Simulation summary

Compound & Space group & Case & Theory & Result & measured \\
\hline
gallium aluminum arsenide (Ga$_{3}$AlAs$_{4}$) & Fmm2, #42 & - & DFT (PBEsol) & directionally averaged hole effective mass (harmonic mean) 0.115 m_0 & - \\
cadmium zinc oxide (CdZn$_{3}$O$_{4}$) & I$\bar{4}$2m, #121 & - & DFT (r2SCAN) & directionally averaged hole effective mass (harmonic mean) 0.390 m_0 & - \\
NaFr2AsBr6 & #225 & - & DFT (r2SCAN) & directionally averaged hole effective mass (harmonic mean) 1.833 m_0 & - \\
InSbO3 & R-3 & sheet, 2 layers & r²SCAN+D3(BJ) & directionally averaged hole effective mass (harmonic mean) 2.052 m_0 & - \\
GaInSeTe & P3m1, #156 & - & r²SCAN+D3(BJ) & directionally averaged hole effective mass (harmonic mean) 0.262 m_0 & - \\
cubic germanium telluride & - & - & rev-vdW-DF2 & directionally averaged hole effective mass (harmonic mean) 0.031 m_0; Voigt–Reuss–Hill shear modulus 43.14 GPa; polycrystalline Young's modulus (Hill) 100.5 GPa; c$_{11}$ 158.5 GPa; c$_{12}$ -4.50 GPa; c$_{44}$ 27.36 GPa & GeTe (R3m): hole mass = 0.3 m_e (2e+20 carriers per cm³, density-of-states), shear modulus = 20 GPa (resonant ultrasound spectroscopy at room temperature), Young's modulus = 50.9 GPa (resonant ultrasound spectroscopy at room temperature) \\
Zr2Sn3S7Se3 & Cm & - & TM & directionally averaged hole effective mass (harmonic mean) 0.714 m_0 & - \\
rhombohedral bismuth telluride & - & free-standing 2D crystal, thickness of 2 layers & r²SCAN+D3(BJ) & directionally averaged hole effective mass (harmonic mean) 4.813 m_0 & - \\